Simulation summary

CoFeVSi (#93)
functional: PBEsol
density of states N(E) averaged over approximately EF ± 0.4 eV: 0.949 states/eV per atom
spin polarisation near the Fermi level: 32.70 %
largest single-site spin moment (m_max): 0.799 Bohr magnetons

BeSiP2 (Amm2)
functional: PBEsol
remark: without LO-TO splitting
highest optical phonon frequency at Γ: 652 cm-1

Ni2Mn3PtFe2 (#160)
functional: r2SCAN
remark: doubtful
volume: 13 A^3/atom

Sc8AsPS4 (Amm2)
functional: r2SCAN
lattice parameter a: 12.19 Å
unit cell dimension b: 3.670 Å
cell parameter along the c axis: 11.94 Å
ρ_calc: 3.691 g/cm³
average nearest-neighbor distance: 2.531 Å

Sc4SiSe3 (#65)
functional: HSE06
Debye temperature (elastic): 419.9 K

Sb10Te3 (#166), on the lattice of Bi10Te3
functional: r²SCAN+D3(BJ)
average nearest-neighbor distance: 3.020 Å
average Sb-site bond length (first coordination sphere): 3.031 Å

WC (P4/nmm)
functional: HSE06
remark: doubtful: it includes the strain energy of another functional's geometry
formation energy: 0.3 eV atom⁻¹
measured: WC (P-6m2): formation enthalpy = -40.2 kJ/mol (298 K)

ScPt5Sb (P4/mmm)
functional: PBEsol
bulk modulus K: 200 GPa

WMo3Ta4 (#123), on the lattice of Ta4Nb3W
functional: r2SCAN
density of states N(E) averaged over approximately EF ± 0.2 eV: 0.805 states/eV per atom

In5N4P (#160)
functional: PBEsol
volume: 17 A^3/atom

PbZnSe2 (C2/m)
functional: LDA
remark: doubtful: it includes the strain energy of another functional's geometry
formation energy: -0.4 eV atom⁻¹

Pb7S3Se3Te (#160)
functional: MS-PBEl
remark: doubtful: it includes the strain energy of another functional's geometry
formation energy: -0.4 eV atom⁻¹

PbMg5Se6 (C2/m)
functional: LDA
remark: doubtful: it includes the strain energy of another functional's geometry
formation energy: -1.1 eV atom⁻¹

VNa2S2F (#12), +1.12% shear strain between [010] and [100]
functional: HISS
remark: doubtful
computed band gap: 2.5 eV

epsilon-indium monoselenide (#187), +3.6% uniaxial strain along [11-20]
functional: r²SCAN+D3(BJ)
strain-induced change in total energy: 6.537 meV/atom
uniaxial stress (+ tensile, − compressive): 1.939 GPa

Ge4S5Te3 (P3m1)
functional: r²SCAN+D3(BJ)
density of states N(E) averaged over approximately EF ± 0.4 eV: 0.367 states/eV per atom

Cu2CdSnS3Se (Cm), Cm order with 50% unlike pairs
functional: PET-OMAD-S (machine-learned potential)
formation energy: -0.3 eV atom⁻¹

L12 triiron aluminide
functional: MACE-MPA-0 (machine-learned potential)
volume: 12 A^3/atom

Be5Hg3S7Se (#156), +0.8% biaxial strain in the (10-10) plane
functional: PBEsol
remark: doubtful: the gap is so narrow that the bands may be inverted
directional harmonic mean hole mass ⟨1/mh*⟩⁻¹: 0.437 m0

silver tetracyanoborate (#215), at 1.5 GPa
functional: B1WC
computed band gap: 5.8 eV

cinnabar-type mercury selenide, at 1 GPa
functional: LDA
lowest optical phonon frequency at Γ (imaginary shown as negative): 31.07 cm-1

C7H13Cl2N (P212121)
functional: r²SCAN+D3(BJ)
longest center-to-vertex distance in the N coordination polyhedron: 1.060 Å

6R-tantalum diselenide (#160)
functional: rVV10
volume: 23 A^3/atom
measured: TaSe2 (P63/mmc): volume = 21.67 Å³/atom (diffraction)

In2CdSc (#123)
functional: MACE-MPA-0 (machine-learned potential)
bulk modulus K: 58 GPa

ilmenite-type zinc metasilicate (#148), +3.6% uniaxial strain along [0001]
functional: PBEsol
remark: doubtful
directional harmonic mean hole mass ⟨1/mh*⟩⁻¹: 1.743 m0

TiPbAs2O8 (#12)
functional: HSE06+BSE
Eb^exc of the direct-exciton ground state: 0.874 eV
reflectance at 589 nm: 13.80 %
real part of the complex refractive index at 589 nm: 2.182

ZnCdMg2Se4 (#121)
functional: PET-OMat-S (machine-learned potential)
remark: without LO-TO splitting
highest optical phonon frequency at Γ: 280 cm-1

Al7CdSr2 (#115)
functional: MACE-MPA-0 (machine-learned potential)
formation energy: -0.2 eV atom⁻¹

Mg2DyIn3 (Cmmm)
functional: MACE-MPA-0 (machine-learned potential)
GH: 26.73 GPa
E_VRH: 67.82 GPa
Poisson's ratio (Voigt–Reuss–Hill average): 0.268
longitudinal sound velocity vl (polycrystalline): 3.636 km s⁻¹
transverse acoustic velocity vT in polycrystalline form: 2.046 km s⁻¹
Debye temperature (elastic): 234.7 K

TaO2 (P21/c)
functional: PBEsol
formation energy: -2.7 eV atom⁻¹

GeTiSe3 (#148)
functional: r²SCAN+D3(BJ)
lattice parameter a: 6.363 Å
cell parameter along the c axis: 19.42 Å
ρ_calc: 5.230 g/cm³
average nearest-neighbor distance: 2.422 Å
shortest center-to-vertex distance in the Ti coordination polyhedron: 2.624 Å
longest center-to-vertex distance in the Ti coordination polyhedron: 2.627 Å

MoCr4Hf2Ta (#47)
functional: r2SCAN
formation energy: 0.5 eV atom⁻¹